Calculations on ZrNiAl (P6̄2m) with PBEsol, harmonic yield a lowest zone-centre optic phonon wavenumber calculated with PBEsol (negative when imaginary) of 144 cm⁻¹, a highest Γ-point phonon frequency without LO-TO splitting (PBEsol) of 334 cm⁻¹, a min ω_ph(q) over cell-doubling q (PBEsol, < 0 if imaginary) of -29 cm⁻¹, a largest imaginary phonon frequency from PBEsol (shown as negative, 0 if none) of -29 cm⁻¹ and a highest phonon frequency calculated with PBEsol of 368 cm⁻¹.
With strained cells' stresses (r²SCAN+rVV10), we obtain for α-As2Te3 (C2/m) an input longitudinal modulus for the AMSET calculation of 50 GPa.
Calculations on InAlSeS₂ (Cmc2₁) with AMSET (on r²SCAN's bands) yield an electron drift mobility in the photodiode of 77.5 cm2/V·s and a photodiode hole mobility μ_h of 7.9 cm2/V·s.
Calculations on MgHf₃N₄ (I4/mmm) (spin-orbit: if heavy) with the Boltzmann equation for a metal (r²SCAN, scaled by Ziman's formula, with PBEsol's spin-orbit correction) yield a phonon contribution to the resistivity at 77 K from Ziman's formula with the r2SCAN functional and any spin-orbit coupling (SOC) correction of 2.24 μΩ·cm.
Calculations on Zn4O3S (I-42m) with a model fitted to full electron-phonon transport (PBEsol, on bands fitted to HSE06's) yield an optimized power factor S²σ for electron doping (directional mean, model calibrated on full matrix elements) of 5.3 μW/(cm K²).
Calculations on Mg₄VO₅ (C2/m) with r2SCAN yield a net spin moment of 0.00 μB/atom.
With r²SCAN+rVV10, we obtain for HgCrO₄ (Cmcm) a net spin moment of 0.00 μB/atom.
With r2SCAN, we obtain for Rb2MgSiTe4 (I-42m) a volumetric mass density of 4.29 g cm⁻³, a decomposition energy ΔE_d (compound minus competing phases) of -6 meV per atom and an E_coh of 3.01 eV/atom.
Calculations on AgZn₂AlSe₄ (I4̄) (carriers: holes, per-atom: 0.1) with r2SCAN yield a r2SCAN T_c for p-type doping of 0.1 holes per atom of 0.4 K, a r2SCAN superconducting transition temperature from anisotropic theory with 0.1 holes per atom of 0.4 K, a r2SCAN electron-phonon coupling constant λ at a doping of 0.1 holes per atom of 0.41 and an ω_log (r2SCAN, 0.1 holes/atom) of 8.2 meV.
Calculations on K₂Hg₃F₈ (C2/m) with r2SCAN yield a shear modulus μ of 8 GPa and a Young's modulus of 21 GPa.
With r2SCAN, we obtain for CaPtP (P6̄m2) a volumetric mass density of 7.40 g cm⁻³, a decomposition energy ΔE_d (compound minus competing phases) of 23 meV per atom, an E_coh of 4.98 eV/atom and a density of states at the Fermi level of 0.39 per eV per atom.
With r2SCAN, we obtain for ZrS2 (P-3m1) a r2SCAN electron-phonon coupling constant λ at a doping of 0.1 electrons per atom of 0.36, an ω_log (r2SCAN, electron doping of 0.1 e/atom) of 20.1 meV, a superconducting critical temperature T_c at an electron doping of 0.1 per atom (anisotropic theory, r2SCAN) of 0.6 K and a r2SCAN superconducting transition temperature at a doping of 0.1 electrons per atom of 0.5 K.
With r2SCAN, we obtain for LaTeCl (P4/nmm) a shear modulus μ of 29 GPa and a Young's modulus of 75 GPa.
With r2SCAN, we obtain for Tm2In3 (P4/m) a V/N of 24.9 Å³ per atom.
With Boltzmann equation in PET-MAD, on a structure that the potential relaxed and DFT didn't, with La's mass set to 175, we obtain for La₂Sn₂O₇ (Fd3̄m) (temperature: 300, mass of: La, mass: 175.0) an orientationally averaged κ_ph at T = 300 K from the BTE with a machine-learned force field and an artificial mass for one element of 5.31 W m-1 K-1, a maximum directional κ_lat at T = 300 K from the phonon BTE with an ML potential and an artificial mass for one element of 5.31 W m-1 K-1, a smallest principal value of the MLIP-based BTE lattice thermal conductivity tensor at 300 K with the mass of one element artificially altered of 5.31 W m-1 K-1, a MLIP-BTE phonon thermal conductivity anisotropy factor (highest/lowest direction) at 300 K with one element's atomic mass modified of 1.00, an isotopically pure κ_lat at 300 K (orientational average, phonon BTE, machine-learned force field, mass substitution on one element) of 5.33 W m-1 K-1 and a mean relative phonon linewidth at 300 K (BTE, machine-learning potential, one element's mass changed) of 2.00 %.
With r²SCANh, we obtain for Ba₂CdTeO₆ (R3̄) a theoretical minimum direct band gap of 2.88 eV, a volumetric mass density of 6.97 g cm⁻³ and a decomposition energy ΔE_d (compound minus competing phases) of -72 meV per atom. In the lab, Ba2CdTeO6 (I4/m) shows a band gap of 3.3 eV (powder, diffuse reflectance).
With HSE06, we obtain for Mg2CdSe3 (Cmc21) (temperature: 300) a highest principal lattice thermal conductivity at 300 K from the Peierls–Boltzmann equation with the HSE06 hybrid functional of 7.18 W m-1 K-1, a mean lattice contribution to the thermal conductivity at 300 K with all elements monoisotopic (Boltzmann equation, HSE06) of 6.50 W m-1 K-1, a relative contribution of four-phonon processes to the scattering of heat-carrying modes at 300 K, from the Boltzmann transport equation with HSE06 of 14.0 %, a cutoff MFP giving half of the total lattice thermal conductivity at 300 K by the BTE with the HSE06 hybrid functional of 140.0 nm, a HSE06 lattice thermal conductivity in the a direction at 300 K from the phonon BTE of 5.73 W m-1 K-1 and a b-axis lattice thermal conductivity at 300 K (HSE06, phonon BTE) of 5.96 W m-1 K-1.
Calculations on ZnSnSbP (Cc) (temperature: 300, mass of: Sn, mass: 28.1) with Boltzmann equation in r²SCAN, with Sn's mass set to 28.1 yield an average lattice thermal conductivity at 300 K (BTE, r2SCAN) with the atomic mass of one element changed of 12.48 W m-1 K-1, a largest principal value of the r2SCAN BTE lattice thermal conductivity tensor at 300 K with the mass of one element artificially altered of 13.25 W m-1 K-1, a smallest principal component of the lattice thermal conductivity tensor at 300 K from the Boltzmann transport equation with r²SCAN and a modified mass for one element of 11.43 W m-1 K-1, a lattice thermal conductivity anisotropy κ_max/κ_min at 300 K with one element's mass changed (BTE, r2SCAN) of 1.16, a r2SCAN BTE isotope-pure κ_ph at T = 300 K, averaged over directions, with one element assigned a different mass of 12.79 W m-1 K-1 and a mean phonon Γ/ω at 300 K (r2SCAN BTE, atomic mass of one species altered) of 0.87 %.
With Meep, on r²SCAN, we obtain for BaAuSi (P6̄m2) a WGP extinction ratio at 365 nm of 12.6 dB and a WGP transmittance at 365 nm of 65 %.
With Boltzmann equation in the hybrid HSE06, with S's mass set to 127.6, we obtain for AgZnGaS₃ (Cm) (temperature: 300, grain: 20, mass of: S, mass: 127.6) an average lattice thermal conductivity at 300 K for a grain size of 20 nm (BTE, HSE06, atomic mass of one element changed) of 1.07 W m-1 K-1.
With an independent-particle absorption spectrum (r²SCAN+rVV10, shifted to HSE06's gap), we obtain for In₄Se₃ (Pnnm) (gap: HSE06, wavelength: 589, thickness: 500) a theoretical energy of the absorption threshold above the fundamental gap of 0.03 eV, a real refractive index (589 nm) of 4.17 and a Δn(589 nm) of 0.559.
Calculations on ZrMnFe (Amm2) with r2SCAN yield a net spin moment of 0.97 μB/atom.
Calculations on the (0 0 1) surface plane of K₃BrCl₂ (Immm) with r²SCAN+rVV10 yield an ionisation energy of 6.17 eV.
Calculations on Ga₂Te₃ (Cc) with PBEsol yield a volumetric mass density of 5.68 g cm⁻³ and a decomposition energy ΔE_d (compound minus competing phases) of 1 meV per atom. Measurements on Ga2Te3 (zinc blende, F-43m) find a density of 5.57 g/cm³.
With r2SCAN, we obtain for MnNb₃S₆ (P6₃22) a volumetric mass density of 4.73 g cm⁻³, a decomposition energy ΔE_d (compound minus competing phases) of -17 meV per atom, an E_coh of 5.35 eV/atom and a density of states at the Fermi level of 0.33 per eV per atom. As measured, MnNb3S6 (P6322) has a density of 4.78 g/cm³ (X-ray).
With r²SCAN+rVV10, we obtain for the (10-13) surface of wurtzite GaP (P63mc) a surface energy γ of 1.16 J m-2. Measurements on GaP (zinc-blende, F-43m) find a surface energy of 1.9 J/m² ((110) face).
With r2SCAN, we obtain for the (131) surface of Ni5Si (Cmmm) a surface energy γ of 2.05 J m-2.
With r2SCAN, we obtain for CaAgZn (C2/m) an enthalpy of formation of -0.30 eV/atom.
With r2SCAN, we obtain for CaLaNi2 (Amm2) a width of the energy window where the principal components of Re ε differ in sign of 0.00 eV, a chroma C* of 0.0, a lightness L* of 78, a colour coordinate a* of 0.00, a b* color value (+ yellow, − blue) of 0.0 and a minimum plasma energy over polarizations of 2.85 eV.
Calculations on Hg₃BeS₄ (I4̄2m) (element: Hg) with r²SCAN, harmonic yield an RMS displacement of Hg along one axis at 298 K (r2SCAN) of 0.167 Å.
With r2SCAN, we obtain for Cs₅Bi₂ (Ibam) a median-to-maximum ratio of the plasma frequencies along the three principal axes of 0.72, a solar-weighted absorptance of a planar surface of 76 %, a T_vis (daylight, 10 nm thick film) of 53 %, a localized surface plasmon resonance quality factor −ε_1/ε_2 at 633 nm of 0.00, an optical reflectivity at a wavelength of 633 nm of 25 % and a variation of reflectance R with polarisation at 633 nm of 6 points.
Calculations on Li₃CdTl₂ (P4/mmm) with r2SCAN yield an enthalpy of formation of -0.25 eV/atom.